Calculated properties

## Ca2NBr in R-3m, under +2.25% of biaxial strain in the (0001) plane (on the ordered crystal's own axes)
HSE06@PBE results
computed widest band gap in the vicinity of the Fermi level: 3.744 eV
computed occupied-unoccupied gap: 3.744 eV

## Ga2TeSe in P3m1
HSE06@PBE results
computed widest band gap in the vicinity of the Fermi level: 0.646 eV
computed occupied-unoccupied gap: 0.646 eV
measured: GaTe0.5Se0.5 (alloy, monoclinic, C2/m): band gap 1.8 eV (nanostructure, photoluminescence)

## Ga2Al3AsSb4 in Cm
HSE06@PBE results
computed widest band gap in the vicinity of the Fermi level: 0.861 eV
computed occupied-unoccupied gap: 0.861 eV

## MoSSe in P-3m1, substitutional Re impurity at the Mo site (Re_Mo), -3% biaxial strain in the (0001) plane (indexed on the ordered cell), 1 in 8
GFN1-xTB (tight binding) results
computed widest band gap in the vicinity of the Fermi level: 0.476 eV
computed occupied-unoccupied gap: 0.000 eV
measured: MoSSe (Janus 1H monolayer, P3m1): optical gap 1.75 eV (monolayer, 77 K, photoluminescence)

## SiSe2 (silicon diselenide) in Ibam
hybrid DFT (HSE06) results
computed widest band gap in the vicinity of the Fermi level: 2.404 eV
computed occupied-unoccupied gap: 2.404 eV
measured: SiSe2 (phase not stated): band gap 2.4 eV

## Al7P2As5 in R3m
HSE06@PBE results
computed widest band gap in the vicinity of the Fermi level: 2.032 eV
computed occupied-unoccupied gap: 2.032 eV

## Al2PAs in P3m1
HSE06@PBE results
computed widest band gap in the vicinity of the Fermi level: 2.319 eV
computed occupied-unoccupied gap: 2.319 eV

## ZrC (zirconium carbide) in P6_3mc, substitutional Sn impurity at the Zr site (Sn_Zr) (site 1 of 3), sublattice concentration 1/18
LAK results
computed widest band gap in the vicinity of the Fermi level: 1.176 eV
computed occupied-unoccupied gap: 1.176 eV

## 3R-indium monoselenide
r²SCAN+rVV10 results
computed widest band gap in the vicinity of the Fermi level: 0.746 eV
computed occupied-unoccupied gap: 0.746 eV
measured: band gap 1.25 eV (γ, single crystal, 298 K, PL peak energy, exfoliated multilayer flake about 20 nm thick, photoluminescence)

## Mo4S3Se2Te3 in Cm, I substituting for Te (site 1 of 3), 8.33% I
r²SCAN+D3(BJ)-ATM results
computed widest band gap in the vicinity of the Fermi level: 0.649 eV
computed occupied-unoccupied gap: 0.000 eV

## HfTi3O8 in Cmmm, substitutional N impurity at the O site (N_O) (site 2 of 3), 6.25% N substitution
DFT (PBEsol) results
computed widest band gap in the vicinity of the Fermi level: 1.569 eV
computed occupied-unoccupied gap: 0.283 eV

## SnSi3 in P-4m2, neutral interstitial Li (Li_i), 32-atom supercell
DFT (PBE) results
computed widest band gap in the vicinity of the Fermi level: 0.204 eV
computed occupied-unoccupied gap: 0.000 eV